Calculated properties

TlHgCl3 in Pnma by PBE0 → volume 31.4 Å³/atom
orthorhombic PdSe2 by r2SCAN+rVV10 → lattice constant a 5.772 Å, lattice constant b 5.898 Å, lattice constant c 7.707 Å [lab value: a = 5.741, b = 5.866, c = 7.691 Å (powder, on the paper's own axes)]